Crystal & Symmetry & Case & measured & Theory & Remark & Result \\
\hline
tetragonal ordered In$_{0.25}$Ga$_{0.75}$As & P$\bar{4}$m2, tetragonal & using the InGa$_3$P$_4$ cell parameters & In0.25Ga0.75As (alloy, F-43m): band gap = 1.18 eV (film, strained on GaAs, optical measurement) & RPBE & - & calculated band gap E$_g$ 1.1 eV \\
trigonal Al$_2$NP & P3m1, trigonal & - & - & PET-MAD-S 1.6 (machine-learned potential) & - & G$_{Hill}$ 67.60 GPa; polycrystalline Young's modulus (Hill) 171.4 GPa; stiffness matrix element C11 203.3 GPa; stiffness matrix element C12 71.64 GPa; stiffness matrix element C13 73.32 GPa; stiffness matrix element C33 274.7 GPa \\
tetragonal ordered W$_{0.5}$Mo$_{0.5}$O$_3$ & P4/mmm, tetragonal & at 12 gigapascals & - & LDA & - & N(E) within ~0.2 eV of E$_F$ 0.066 states/eV per atom \\
theta-Al$_2$O$_3$ & - & (001) plane strained biaxially by +2% & unstrained Al2O3 (corundum, R-3c): highest zone-centre phonon = 751 cm⁻¹ (ceramic, Raman backscattering) & PET-OMAD-S+D3(BJ) (machine-learned potential) & without LO-TO splitting & maximum zone-center phonon frequency (no LO-TO splitting) 817 cm-1 \\
monoclinic GaAl$_2$InO$_6$ & Cm, monoclinic & - & - & GGA-PBE & - & unit-cell parameter a 12.25 Å; b 3.055 Å; cell length c 6.059 Å; mass density 5.074 g/cc; mean nearest-neighbor separation 1.891 Å; lattice parameter β (conventional cell) 105.1 degrees \\
TiTa3Co8 & P-4m2 & -2% biaxial strain in the (001) plane & - & PET-OMat-S (machine-learned potential) & - & mean atomic volume 12 Å3/atom \\
LaNdCuO4 & I4mm & -0.8% uniaxial strain along [110] & - & MACE-MPA-0 (machine-learned potential) & - & mean atomic volume 14 Å3/atom \\
2H-GaSb & - & - & GaSb (F-43m): Poisson's ratio = 0.248 (isotropic average of measured elastic constants), Knoop hardness = 448 kgf/mm² (single crystal), longitudinal speed of sound = 4.3 km/s, transverse speed of sound = 2.52 km/s, Debye temperature = 266 K & GGA-PBEsol & doubtful & stiffness matrix element C44 23.33 GPa; Poisson's ratio (Voigt–Reuss–Hill average) 0.253; empirical-model Hv 4.383 GPa; polycrystalline longitudinal sound velocity 3.971 km s⁻¹; aggregate shear-wave velocity V$_S$ 2.282 km s⁻¹; elastic Debye temperature θ$_D$ 247.0 K \\
ZrTi3Si4 & Pmm2 & - & - & GGA-PBEsol & - & mean atomic volume 15 Å3/atom \\
ZrO2 & P42/nmc & at 7.5 GPa & ZrO2 (tetragonal, P42/nmc): smallest direct gap = 5.87 eV (film, nanostructure, 5 nm layers in Al2O3 nanolaminate, Al2O3 absorption subtracted, optical transmission and reflection) & HSE06@PBE & - & calculated smallest direct gap 6.235 eV \\
rock-salt InAs & - & - & - & GFN1-xTB (tight binding) & - & stiffness matrix element C11 297.7 GPa; stiffness matrix element C12 -8.28 GPa; stiffness matrix element C44 -6.30 GPa \\
rock-salt MnS & - & - & - & revPBE & not the ground state & net magnetic moment μ 2.4 μB per atom \\
tetragonal Fe$_2$Ni$_2$N & P4/mmm, tetragonal & (001) plane strained biaxially by +2.4% & - & GGA-PBE & - & mean atomic volume 11 Å3/atom \\
CaLaTa2O6 & Fm-3m & - & - & GGA-PBE & without LO-TO splitting & maximum zone-center phonon frequency (no LO-TO splitting) 748 cm-1 \\
monoclinic In$_2$Y$_3$Al$_3$N$_8$ & Cm, monoclinic & - & - & GGA-PBE & - & mass density 4.858 g/cc; mean nearest-neighbor separation 2.031 Å; unit-cell parameter a 23.12 Å; b 3.491 Å; cell length c 6.033 Å; lattice parameter β (conventional cell) 104.6 degrees \\
cubic SrTiO$_3$ & Pm$\bar{3}$m, cubic & (001) plane strained biaxially by +1% & unstrained SrTiO3 (perovskite, Pm-3m): band gap = 3.3 eV & GW (G0W0@PBE) & - & calculated band gap E$_g$ 3.2 eV \\
tetragonal LaPd$_2$Ge$_2$ & I4/mmm, tetragonal & under uniaxial strain of -3% in the [001] direction & - & LDA & - & N(E) within ~0.2 eV of E$_F$ 0.525 states/eV per atom \\
rhombohedral CoNiSi$_4$ & R$\bar{3}$m, rhombohedral & under uniaxial strain of +1.5% in the [11$\bar{2}$0] direction & - & r²SCAN & - & DOS at the Fermi level 0.183 states/eV per atom \\
Ge3Si2C & P3m1 & -0.5% biaxial strain in the (0001) plane & - & revPBE & - & calculated band gap E$_g$ 0.0 eV \\
tetragonal NbAs & I4$_1$md, tetragonal & - & bulk modulus = 179.6 GPa (tetragonal, powder, 300 K, high-pressure XRD) & LDA & - & incompressibility 186 GPa \\
cubic BaCaMn$_2$O$_6$ & Fm$\bar{3}$m, cubic & - & - & PET-OMat-S (machine-learned potential) & not the ground state & G$_{Hill}$ 82.25 GPa; polycrystalline Young's modulus (Hill) 199.9 GPa; stiffness matrix element C11 208.2 GPa; stiffness matrix element C12 71.20 GPa; stiffness matrix element C44 92.93 GPa; Poisson's ratio (Voigt–Reuss–Hill average) 0.215 \\
CaCu5 & P6/mmm & - & - & GGA-PBE & - & N(E) within ~0.2 eV of E$_F$ 0.422 states/eV per atom \\
hcp Y & P6$_3$/mmc, hexagonal & (0001) plane strained biaxially by +1.2% & - & PET-OMat-S (machine-learned potential) & - & elastic strain energy 1.866 meV atom⁻¹; average in-plane stress (tensile positive) 0.768 GPa \\
hexagonal PCl$_3$ & P6$_3$, hexagonal & - & - & LDA & - & mean atomic volume 23 Å3/atom \\